Calculated properties

Within BKS (force field), quartz (SiO$_2$) (space group P3$_2$21, trigonal) is found to have an E − E(C2) of -220.4 meV/atom.
Ge3Si (space group R3m) (+1.2% biaxial strain in the (11-20) plane) was studied in Tersoff (force field), where its lowest optical phonon frequency at Γ (imaginary shown as negative) equals 119.7 cm-1.
Within hybrid DFT (HSE06), a two-dimensional crystal of FeBr$_2$ (constrained to the FeCl$_2$ lattice) is found to have a net spin moment of 1.33 μB/atom.
Within DFT-PBEsol, RuPd2Co3Si3 (space group Amm2) is found to have a lattice parameter a of 3.658 Å, a lattice parameter b of 10.05 Å, a c lattice constant of 5.963 Å, a D$_{calc}$ of 8.710 g/cm^3 and an average distance from each atom to its closest neighbor of 2.314 Å.
ordered Ge$_{0.125}$Si$_{0.875}$C (space group R3m, rhombohedral) was studied in SevenNet-0 (machine-learned potential), where its second-order elastic constant C$_{44}$ equals 102.2 GPa, its ν (Hill average) equals 0.259, its empirically predicted hardness H$_V$ equals 17.67 GPa, its polycrystalline longitudinal sound velocity equals 10.07 km s⁻¹, its polycrystalline transverse sound velocity equals 5.749 km s⁻¹ and its Debye characteristic temperature from elastic data equals 863.0 K.
Mn$_3$Co$_3$Sn$_2$ (space group Amm2, orthorhombic) ((001) in-plane biaxial strain of -1%) was studied in DFT (r2SCAN), where its net spin moment equals 2.03 μB/atom.
Within DFT-PBE, FeAsS (space group P21/c) (remark: doubtful) is found to have an electron effective mass m* of 2.60 m_e.
RuCoNiSi$_6$ (space group P3m1, trigonal) (+2.25% shear, axes [0001] and [1$\bar{1}$00]) was studied in MACE-MPA-0 (machine-learned potential), where its strain energy E$_s$ equals 0.929 meV/atom and its stress in shear equals 0.966 GPa.
Ni4AgCuSn2 (space group P4/mmm) (-3% biaxial strain in the (100) plane, other dimensions held) was studied in DFT-PBE, where its average distance from each atom to its closest neighbor equals 2.539 Å, its smallest first-neighbour distance of nickel equals 2.514 Å and its longest Ni–X distance (X = first-shell neighbor) equals 3.249 Å.
InAlS$_3$ (space group R$\bar{3}$, rhombohedral) was studied in mBJ, where its calculated smallest direct gap equals 2.722 eV.
18R-ZnS (space group R3m) (+1% uniaxial strain along [0001], other dimensions held) was studied in DFT-PBEsol, where its directionally averaged hole effective mass (harmonic mean) equals 0.413 m_e, its strain energy E$_s$ equals 0.707 meV/atom and its axial stress under uniaxial loading (tensile positive) equals 1.432 GPa. When unstrained ZnS (phase not stated) is measured, the hole mass is 0.58 m_e (300 K, zincblende and wurtzite not distinguished).
Mg3Pb5O8 (space group Imm2) was studied in vdW-DF-C09 (remark: doubtful: it relaxed to a cell whose proportions differ from the given one's by over 8%), where its electron effective mass m* equals 0.49 m_e.
Within TPSS, TaSiC2 (space group P3m1) is found to have a DOS near E$_F$ (about ±0.4 eV) of 0.304 states/eV per atom.
Within PET-OMAD-S (machine-learned potential), ordered CdS$_{0.5}$Se$_{0.5}$ (space group P4/mmm, tetragonal) is found to have a formation energy per atom of -0.49 eV per atom.
Within optB88-vdW, a two-dimensional crystal of ordered SnS$_{0.5}$Se$_{0.5}$ (remark: doubtful: the k-points may have missed a band edge, or a crossing of bands) is found to have a conduction band minimum below the vacuum level of 3.42 eV.
rock-salt SrTe ((001) in-plane biaxial strain of -1.5%) was studied in WC, where its directionally averaged hole effective mass (harmonic mean) equals 0.323 m_e.
B$_4$N$_3$P (space group Pmm2, orthorhombic) (uniaxial strain ∥ [010]: +3.6%) was studied in DFT (r2SCAN) (remark: doubtful: the gap is so narrow that the bands may be crossed or inverted), where its calculated smallest direct gap equals 0.116 eV.
Within LDA (VWN), SbPbAsO6 (space group P312) is found to have a calculated E$_{gap}$ of 1.91 eV.
Within DFT (LDA), ordered GeCdSe$_{0.5}$Te$_{1.5}$ (space group Pmmm, orthorhombic) is found to have a calculated E$_{gap}$ of 0.00 eV.
SnSi$_5$Ge$_6$ (space group Cm, monoclinic) (uniaxial strain ∥ [100]: -1.2%) was studied in DFT-PBE, where its volume equals 23.0 A^3/atom.
Li2MnV3O8 (space group R3m) (at 2 GPa, started as R3) was studied in LAK, where its net spin moment equals 0.57 μB/atom.
Within DFT-PBEsol, TaC (space group P$\bar{6}$m2, hexagonal) (constrained to the MoC lattice) is found to have a B$_0$ of 464 GPa. In the lab, unstrained TaC (Fm-3m) shows a bulk modulus of 330 GPa (298 K, isothermal).
Hf$_3$Zr$_4$N$_7$ (space group C2/m, monoclinic) (biaxially strained by +3% in the (100) plane, cell otherwise fixed) was studied in DFT (r2SCAN), where its DOS near E$_F$ (about ±0.4 eV) equals 0.337 states/eV per atom.
Within B3PW91, ordered Ge$_{0.125}$Si$_{0.875}$ (space group Pm, monoclinic) (uniaxial strain ∥ [001]: -1.2%) is found to have a calculated smallest direct gap of 1.358 eV.
orthorhombic-I HfO$_2$ ((001) in-plane biaxial strain of +0.8%) was studied in CHGNet 0.3.0 (machine-learned potential), where its volume equals 11.8 A^3/atom. Experiment gives unstrained HfO2 (Pbca) a volume of 11.04 Å³/atom (diffraction).
Within PET-OMAD-S (machine-learned potential), HfZr2CN2 (space group P3m1) is found to have a lowest optical phonon frequency at Γ (imaginary shown as negative) of 123.9 cm-1.
InAl$_2$P$_3$ (space group P3m1, trigonal) (uniaxial strain ∥ [1$\bar{1}$00]: -1%) was studied in DFT-PBE, where its lattice parameter a equals 3.969 Å, its c lattice constant equals 9.824 Å, its D$_{calc}$ equals 3.221 g/cm^3, its average distance from each atom to its closest neighbor equals 2.404 Å, its smallest first-neighbour distance of aluminum equals 2.366 Å and its longest Al–X distance (X = first-shell neighbor) equals 2.422 Å.
Within HSE06@PBE, ordered ZnSe$_{0.25}$S$_{0.75}$ (space group P$\bar{4}$3m, cubic) is found to have a calculated E$_{gap}$ of 2.96 eV.
Within DFT-PBE, Ti$_2$VPtSi$_4$ (space group Pm, monoclinic) (4 GPa) is found to have a DOS near E$_F$ (about ±0.2 eV) of 0.500 states/eV per atom.
RbAg3O2 (space group P-3m1) was studied in PBE+D3, where its calculated smallest direct gap equals 1.387 eV.
ZrSi7C8 (space group Pm) was studied in DFT-PBEsol, where its ε$_s$ equals 13.5.
ordered Sn$_{0.25}$Si$_{0.75}$O$_2$ (space group C2, monoclinic) was studied in SCAN, where its calculated E$_{gap}$ equals 4.17 eV.